Computed values

According to DFT (LDA), a (001) film of VSi2 (about 10 Å thick) has a lattice parameter a of 4.477 Å, a unit cell dimension b of 7.878 Å, a mean nearest-neighbour distance of 2.430 Å and a geometric thickness (center to center of the outermost atoms) of 8.485 Å.
According to r2SCAN+SOC, the (010) surface of WMoGe2Si2 (space group Amm2) (7.0 Å film) (remark: doubtful: it includes the strain energy of another functional's geometry) has a γ_surf of 2.03 J/m².
According to rev-vdW-DF2, a sheet of Bi2SeTe2 (space group R3m) (2 layers) (remark: doubtful) has an electron affinity (EA) of 5.35 eV.
According to PET-OMat-S (machine-learned potential), the (11-20) surface of GaHf (space group P-6m2, hexagonal) (10.9 Å film) has a γ_surf of 1.26 J/m².
According to DFT (r2SCAN), Al2GaP2As (space group Cm, monoclinic) has a lattice parameter a of 17.04 Å, a unit cell dimension b of 3.917 Å, a unit cell dimension c of 7.836 Å, a mass per unit volume of 3.399 g/cm3, a mean nearest-neighbour distance of 2.382 Å and a β (conventional cell) of 103.3 °.
According to DFT (PBEsol), the (100) surface of Ga2Zr3 (space group P4/mbm, tetragonal) (14.5 Å film) has an electron work function of 3.74 eV.
At the DFT (PBE) level, the (100) surface of LiFeP (space group P4/nmm) (7.3 Å film) (remark: doubtful) shows an electron work function of 4.22 eV.
At the PBE+D3(BJ) level, ZnPS3 (space group C2/m, monoclinic) shows an avg. interlayer spacing of 6.352 Å.
At the DFT (PBE) level, MgSr (space group Pm-3m, cubic) shows an average volume per atom of 36.6 A^3/atom.
At the TPSS level, a neutral Te self-interstitial (Te_i) in ReMoS2Te2 (space group Imm2, orthorhombic) (24-atom cell, from the pure elements) (remark: doubtful: it includes the strain energy of another functional's geometry) shows an E_form of 3.59 eV.
According to DFT (PBE), a (010) film of NiCu2 (about 7 Å thick) (remark: doubtful) has a density of states within about 0.2 eV of the Fermi energy of 0.777 states/eV per atom.
At the PBE0@PBE level, a sheet of Ge2SSe (space group P21/m) (2 layers) shows a computed electronic band gap of 2.31 eV. As measured, bulk Ge2SSe (alloy, Pnma) has a band gap of 1.28 eV (optical absorption).
At the LAK level, Ga substituting for Si in zinc-blende SiGe (space group F-43m) (6.25% Ga) shows a computed largest energy gap near the Fermi level of 1.044 eV and a computed E_LUMO − E_HOMO of 0.000 eV. As measured, Si0.5Ge0.5 (alloy, amorphous) has an optical gap of 1.45 eV (film, hydrogenated a-Si,Ge:H, about 50 at.% Ge, glow discharge, Tauc plot).
At the DFT (PBEsol) level, the (11-20) surface of WC-type chromium monocarbide (8.0 Å film) (remark: doubtful) shows an electron work function of 4.33 eV.
At the SevenNet-0+D3(BJ) (machine-learned potential) level, a two-dimensional structure of ZnSn5O6 (space group Pmm2, orthorhombic) (1 layer) shows a cleavage energy of 0.40 J/m².
At the DFT (PBEsol) level, BeInN (space group Cmce, orthorhombic) shows a density of states within about 0.4 eV of the Fermi energy of 0.096 states/eV per atom.
According to DFT (r2SCAN), AlGaIn2P4 (space group P3m1, trigonal) has an average volume per atom of 23.0 A^3/atom.
According to DFT (PBEsol), PtCoRuMoSi8 (space group P2/m, monoclinic) has a density of states within about 0.4 eV of the Fermi energy of 0.396 states/eV per atom.
At the PET-OMAD-S (machine-learned potential) level, Cd3ZnLi4As4 (space group P-43m, cubic) shows a bulk modulus of 52 GPa.
According to PET-OMat-S (machine-learned potential), AlB3N2As2 (space group Imm2, orthorhombic) (remark: doubtful: it relaxed to a cell whose proportions differ from the given one's by over 8%) has an average volume per atom of 17.1 A^3/atom.
According to DFT (PBEsol), the (100) surface of SnRh2V (space group I4/mmm, tetragonal) (4.0 Å film) has a density of states within about 0.2 eV of the Fermi energy of 0.942 states/eV per atom and a maximum site-projected spin moment of 0.000 μB.
According to SevenNet-0+D3(BJ) (machine-learned potential), BaSrTiSnO6 (space group Pmmm) (remark: doubtful: the cell and its end members may not have kept one structure) has an enthalpy of mixing ΔH_mix from the P4/mmm end members Ba2TiSnO6 and Sr2TiSnO6 of 2.739 meV per atom.
At the DFT (r2SCAN) level, the (311) surface of SrB6 (strontium hexaboride) (space group Pm-3m, cubic) (3.8 Å film) shows a mean nearest-neighbour distance of 1.805 Å, a z_max − z_min of the slab's atomic positions of 3.194 Å and a minimum interatomic distance of 1.522 Å.
According to PBEsol+D3(BJ), AlGa5N5P (space group P3m1, trigonal) has a density of states within about 0.4 eV of the Fermi energy of 0.056 states/eV per atom.
According to DFT (PBE), SrAuBi (space group P63/mmc) has an average volume per atom of 30.8 A^3/atom. Experiment gives it a volume of 28.80 Å³/atom (diffraction).
At the LAK level, Au incorporated on the Li sublattice (AuLi) in PtMg2Li (space group R-3m, rhombohedral) (under +2% of biaxial strain in the (111) plane, 1 in 8) (remark: doubtful: it includes the strain energy of another functional's geometry) shows a ΔE_sub of -0.14 eV.
At the DFT (r2SCAN) level, GaAlSr6N6 (space group P-6, hexagonal) shows a Hill shear modulus of 39.48 GPa, a Hill-averaged Young's modulus of 98.59 GPa, an ω_max(Γ) of the simulation cell of 691.4 cm^-1, a VRH Poisson's ratio of 0.249, a speed of sound (longitudinal, polycrystalline) of 5.197 km s⁻¹ and a polycrystalline transverse sound velocity of 3.006 km s⁻¹.
At the DFT (LDA) level, the (010) surface of InGa2Al2As5 (space group Imm2) (6.1 Å film) shows a γ_surf of 0.85 J/m².
According to optB88-vdW, AlIn2Sc2N5 (space group Imm2, orthorhombic) has an average electron effective mass of 0.39 m_e.
According to DFT (LDA), the (11-20) surface of CdZnS2 (space group P3m1) (7.9 Å film) has an IP of 6.33 eV.
At the PET-OMat-S (machine-learned potential) level, the (010) surface of Al8YK (space group C2/m, monoclinic) (4.3 Å film) shows a γ_surf of 0.75 J/m².
According to optB88-vdW, a two-dimensional structure of Ge2NBr (space group Pmn21, orthorhombic) (1 layer) has an IP of 5.60 eV.